Within r2SCAN, BaAuP [P63/mmc] is found to have a density of 7.84 g/cm³, an energy above competing phases of -71 meV/atom, a cohesive energy of 3.98 eV/atom and a states at Fermi level of 0.07 per eV per atom. Within r2SCAN, AlMn3V2 [#164] is found to have a volume of 13.5 Å³/atom. Within Boltzmann equation in the hybrid HSE06, RbVH2P2O6 [#36] (remark: without scattering by spins) is found to have a ratio of the best direction's lattice thermal conductivity to the worst's at 300 K by the Boltzmann equation in HSE06 of 2.98, a lattice thermal conductivity in its worst direction at 300 K by the Boltzmann equation in HSE06 of 0.90 W/(m K) and a mean lattice thermal conductivity in HSE06 at 300 K of 2.05 W/(m K). Within r2SCAN, Si2Se [#40] is found to have a density of 3.43 g/cm³, an energy above competing phases of 204 meV/atom and a cohesive energy of 4.01 eV/atom. Within r2SCAN, for the best-conducting or the mean polarisation, Ba4ZrNb9O18 [I4/mmm] is found to have a photon energy at which transitions between bands give an ε2 of 1 for the best-conducting or the mean polarisation of 0.42 eV. C40 TaGe2(0001) surface was studied in r2SCAN, where its work function equals 4.43 eV. Within r2SCAN, Zn2SrO3 [#71] is found to have a density of 5.99 g/cm³, an energy above competing phases of 33 meV/atom and a cohesive energy of 4.27 eV/atom. Within HSE06, Li2CuSb [F-43m] is found to have a calculated least direct gap of 1.93 eV. Dy2NiRuO6 [P21/c] was studied in r2SCAN, where its energy of formation equals -2.58 eV/atom. Ho5GaS4 [I4/m] was studied in r2SCAN, where its volume equals 21.5 Å³/atom. NaCd2InTe4 [I-42m] was studied in r2SCAN+rVV10, where its net moment equals 0.00 μB/atom. Ti2Zn3Al3 [Pmmm] was studied in r2SCAN, where its volume equals 14.9 Å³/atom. Within r2SCAN, FeMnLa3S7(10-10) surface [#173] is found to have a surface energy of 0.77 J/m2. AlRb6Sb3 [#11] was studied in r2SCAN, where its energy of formation equals -0.57 eV/atom. Within r2SCAN, Ni3MgO6 [#2] is found to have a shear modulus of 71 GPa and a Young's modulus of 178 GPa. Within r2SCAN+rVV10, ZnHf3N(0 1 1) surface [#63] is found to have a surface energy of 2.35 J/m2. Hf5Ge4 [P21/c] was studied in r2SCAN, where its calculated band gap equals 0.00 eV. ZnInPSe [R3m] was studied in r2SCAN, where its lattice thermal conductivity in its best direction at 300 K by the Boltzmann equation in r2SCAN equals 15.50 W/(m K). Within r2SCAN's bands fitted to HSE06's (with spin-orbit coupling), monoclinic Cu2SiS3 is found to have a band gap of the bands used, in HSE06 with spin-orbit coupling of 2.51 eV. Within r2SCAN+rVV10, InSnTe3 [R-3] is found to have an energy of formation of -0.27 eV/atom. Within r2SCAN, Fe2Mn3Si3 [#224] (remark: the magnetic order is undecided) is found to have a net moment of 0.00 μB/atom. TaGa3Sr3Si2O14 [#150] (temperature: 300) was studied in HSE06, where its lattice thermal conductivity in its best direction at 300 K by the Boltzmann equation in HSE06 equals 2.01 W/(m K), its mean lattice thermal conductivity with one isotope of each element at 300 K by the Boltzmann equation in HSE06 equals 1.50 W/(m K), its share of the heat-carrying phonons' scattering that is by four-phonon collisions at 300 K by the Boltzmann equation in HSE06 equals 20.3 %, its free path beyond which half of the heat is carried at 300 K by the Boltzmann equation in HSE06 equals 7.7 nm, its lattice thermal conductivity along a at 300 K by the Boltzmann equation in HSE06 equals 1.23 W/(m K) and its lattice thermal conductivity along b at 300 K by the Boltzmann equation in HSE06 equals 1.23 W/(m K). Ti4N(2 0 -1) surface [#12] was studied in r2SCAN, where its surface energy equals 2.13 J/m2. Within r2SCAN, MoCaN3 [#12] is found to have a shear modulus of 53 GPa and a Young's modulus of 137 GPa. Within r2SCAN, FeNb2B2 [#127] is found to have a largest atomic moment of 2.34 μB, a magnetisation of 0.00 T, a size of the spin polarisation at Fermi level of 0.00 % and a lead of parallel spins over the best other order of -50 meV per magnetic atom. CuMgY4 [#216] was studied in r2SCAN, where its largest atomic moment equals 0.05 μB, its magnetisation equals 0.03 T and its size of the spin polarisation at Fermi level equals 14 %. ordered Ga0.5Al0.5N [#26] was studied in r2SCAN, where its density equals 4.76 g/cm³, its energy above competing phases equals 3 meV/atom and its cohesive energy equals 5.14 eV/atom. SiS [#62] was studied in r2SCAN+rVV10, where its density equals 2.59 g/cm³, its energy above competing phases equals 448 meV/atom, its cohesive energy equals 4.06 eV/atom and its states at Fermi level equals 0.04 per eV per atom. Measurements on SiS (phase not stated) find a density of 1.853 g/cm³ (288 K). Within r2SCAN+rVV10, Ca3Se2S [Cc] is found to have a bulk modulus of 38 GPa. Within HSE06, without spin-orbit coupling, Ca5PN5 [#57] (wavelength: 280, thickness: 2000, diameter: 50, bias: 3, gap: HSE06, bands: semilocal) is found to have a calculated band gap in the photodiode of 2.94 eV. Au2O7Se2 [#32] was studied in r2SCAN+rVV10, where its volume equals 14.3 Å³/atom. As measured, Au2O7Se2 (Pba2) has a volume of 14.18 Å³/atom (diffraction). Ca4Rh3C5 [C2/m] was studied in r2SCAN, where its net moment equals 0.00 μB/atom.